Simulation summary

At the DFT (r2SCAN) level, tetragonal MgK₂F₄ (I4/mmm) shows a density of 2.88 g/cm³, an energy above competing phases of -3 meV/atom and a cohesive energy of 4.39 eV/atom. When it is measured, the density is 2.88 g/cm³ (pycnometry).

At the hybrid DFT (HSE06) level, RbTlO2 (P63/mmc) shows a calculated least direct gap of 2.20 eV.

According to r2SCAN+rVV10, rhombohedral YHCl (R3̄m) has a density of 3.78 g/cm³, an energy above competing phases of -60 meV/atom, a cohesive energy of 4.36 eV/atom and a states at Fermi level of 0.16 per eV per atom.

At the DFT-PBE level, SrRh3B2 (P6/mmm) shows a volume of 13.7 Å³ per atom.

According to r2SCAN+rVV10, monoclinic HgCsSbSe₃ (P2₁/c) has a formation energy of -0.66 eV per atom.

At the a hybrid's calculation of manganese's light (HSE06 ΔSCF on r2SCAN+U's structure, scaled to measurement) level, rhombohedral lithium zinc vanadate (R3̄) shows an energy of Mn²⁺'s emission of 2.20 eV.

According to DFT (r2SCAN), CaCu5 (P6/mmm) has a net magnetic moment of 0.00 μB per atom.

At the PBEsol ΔSCF level, monoclinic Ca₂P₂Se₆ (P2₁/c) shows a Stokes shift of Ce³⁺ of 0.45 eV.